Crystal & Symmetry & measured & Theory & Result \\
\hline
Ga2TaTe5 & P-1 & - & r2SCAN+rVV10 & E_f -0.36 eV/atom \\
monoclinic MnVSiO5 & No. 9 & - & HSE & volume per atom 11.6 Å³ per atom \\
monoclinic Ca2RhGeO6 & No. 14 & - & r²SCAN & volume per atom 10.9 Å³ per atom \\
BaFe2(PO4)2 & P1 & BaFe2(PO4)2 (R-3): optical gap = 1.5 eV (optical spectroscopy) & r2SCAN+U & calculated VBM–CBM gap 3.09 eV \\